According to PET-OMat-S (machine-learned potential), V2NiSi2 (Immm) has a volume of 12.7 Å³ per atom.

At the HSE06 level, orthorhombic AuSnSb (Pmn21) shows a theoretical band gap of 0.00 eV.

At the r2SCAN level, cubic Sr2LuPO6 (Fm-3m) (starting from the R-3 structure) shows a theoretical band gap of 5.61 eV.

According to HSE06, cubic antiperovskite Sr3GeO has a volume of 25.7 Å³ per atom. In the lab, Sr3GeO (Pnma) shows a volume of 25.73 Å³/atom (diffraction).